monoclinic intermetallic Mn2FeNi (space group P2/m) (biaxial ε∥ = -1.6%, (001) plane) was studied in DFT-PBE (remark: doubtful), where its cell length a equals 4.298 angstrom, its lattice parameter b equals 2.485 angstrom, its c lattice constant equals 4.387 angstrom, its ρ_calc equals 8.447 g/cc, its average nearest-neighbor distance equals 2.482 angstrom and its d_min(Ni–first shell) equals 2.482 angstrom.

Within PBE+D3(BJ), orthorhombic GaAl2B3N6 (space group Amm2) (at p = 1 GPa) is found to have a cell length a of 6.099 angstrom, a lattice parameter b of 2.893 angstrom, a c lattice constant of 15.01 angstrom, a ρ_calc of 3.011 g/cc, an average nearest-neighbor distance of 1.664 angstrom and a d_min(B–first shell) of 1.665 angstrom.

monoclinic yttrium scandium aluminum nitride (YSc3Al2N6) (space group Cm) (uniaxial [001] strain of -0.5%) was studied in DFT-PBE, where its cell length a equals 13.44 angstrom, its lattice parameter b equals 3.234 angstrom, its c lattice constant equals 6.542 angstrom, its ρ_calc equals 4.352 g/cc, its average nearest-neighbor distance equals 2.062 angstrom and its d_min(Sc–first shell) equals 2.046 angstrom.

orthorhombic ordered Hf0.5Zr0.5O2 (space group Pmmn) (uniaxial [001] strain of +0.8%) was studied in DFT-PBE, where its cell length a equals 3.602 angstrom, its lattice parameter b equals 3.603 angstrom, its c lattice constant equals 10.59 angstrom, its ρ_calc equals 8.060 g/cc, its average nearest-neighbor distance equals 2.068 angstrom and its d_min(Zr–first shell) equals 2.073 angstrom.

Within rVV10, α-SnS is found to have a cell length a of 11.53 angstrom, a lattice parameter b of 4.066 angstrom, a c lattice constant of 4.432 angstrom, a ρ_calc of 4.821 g/cc and an average nearest-neighbor distance of 2.682 angstrom. Experimentally, SnS (Pnma) has a = 11.4, b = 4.091, c = 4.21 Å (diffraction, on the paper's own axes) and a density of 5.27 g/cm³.

CdSnSe2 (space group P-6m2) was studied in r2SCAN+rVV10, where its cell length a equals 4.201 angstrom, its c lattice constant equals 17.75 angstrom, its ρ_calc equals 4.763 g/cc and its average nearest-neighbor distance equals 2.662 angstrom.

Within DFT-r2SCAN, tetragonal intermetallic TiTa2Nb2Ru5 (space group P4/mmm) is found to have a cell length a of 3.063 angstrom, a c lattice constant of 16.59 angstrom, a ρ_calc of 11.74 g/cc, an average nearest-neighbor distance of 2.690 angstrom, a d_min(Ta–first shell) of 2.664 angstrom and a largest Ta–ligand distance in the first coordination shell of 3.386 angstrom.

Ba2YCu4O8 (Y124) was studied in DFT-PBE, where its cell length a equals 3.890 angstrom, its lattice parameter b equals 27.50 angstrom, its c lattice constant equals 3.881 angstrom, its ρ_calc equals 5.964 g/cc and its average nearest-neighbor distance equals 2.056 angstrom. As measured, Ba2YCu4O8 (Cmmm) has a = 3.869, b = 27.201, c = 3.839 Å (diffraction, on the paper's own axes) and a density of 6.1 g/cm³.

Within r2SCAN+D3(BJ), monoclinic molybdenum rhenium sulfide (MoReS4) (space group Pm) (uniaxial [100] strain of -0.5%) is found to have a cell length a of 5.496 angstrom, a lattice parameter b of 3.154 angstrom, a c lattice constant of 6.388 angstrom, a ρ_calc of 6.425 g/cc, an average nearest-neighbor distance of 2.380 angstrom and a d_min(S–first shell) of 2.360 angstrom.

tetragonal Sb2S2Te (space group I4/mmm) was studied in DFT-PBE, where its cell length a equals 4.524 angstrom, its c lattice constant equals 12.67 angstrom, its ρ_calc equals 5.575 g/cc, its average nearest-neighbor distance equals 2.871 angstrom, its d_min(Te–first shell) equals 3.638 angstrom and its largest Te–ligand distance in the first coordination shell equals 3.892 angstrom.

orthorhombic V7WCN5 (space group Amm2) was studied in DFT-r2SCAN, where its cell length a equals 5.836 angstrom, its lattice parameter b equals 5.801 angstrom, its c lattice constant equals 8.157 angstrom, its ρ_calc equals 7.486 g/cc, its average nearest-neighbor distance equals 2.011 angstrom and its d_min(C–first shell) equals 1.878 angstrom.

Within DFT-PBE, monoclinic GeSiN2O (space group Cm) (uniaxial [100] strain of -0.5%) is found to have a cell length a of 5.645 angstrom, a lattice parameter b of 9.179 angstrom, a c lattice constant of 5.036 angstrom, a ρ_calc of 3.684 g/cc, an average nearest-neighbor distance of 1.720 angstrom and a d_min(N–first shell) of 1.725 angstrom.

TiPd4AlI2 (space group Imm2) (-1.2% biaxial strain in the (001) plane) was studied in PBE+D3(BJ), where its cell length a equals 3.806 angstrom, its lattice parameter b equals 4.004 angstrom, its c lattice constant equals 20.86 angstrom, its ρ_calc equals 7.882 g/cc, its average nearest-neighbor distance equals 2.658 angstrom and its d_min(Pd–first shell) equals 2.526 angstrom.

tetragonal barium manganese oxide (Ba4MnO5) (space group I4/m) was studied in PBE+U, where its cell length a equals 8.433 angstrom and its c lattice constant equals 5.475 angstrom.

Within DFT-r2SCAN, trigonal Pt2Ni3Ge2Si3 (space group P3m1) (at p = 12 GPa) is found to have a cell length a of 3.563 angstrom, a c lattice constant of 12.77 angstrom, a ρ_calc of 9.411 g/cc, an average nearest-neighbor distance of 2.344 angstrom, a d_min(Si–first shell) of 2.308 angstrom and a largest Si–ligand distance in the first coordination shell of 2.589 angstrom.

Within DFT-PBEsol, orthorhombic ordered Ga0.5Al0.5N (space group Pmn21) (biaxial ε∥ = -1.5%, (100) plane) is found to have a cell length a of 3.179 angstrom, a lattice parameter b of 5.368 angstrom, a c lattice constant of 5.016 angstrom, a ρ_calc of 4.839 g/cc, an average nearest-neighbor distance of 1.890 angstrom and a d_min(N–first shell) of 1.871 angstrom.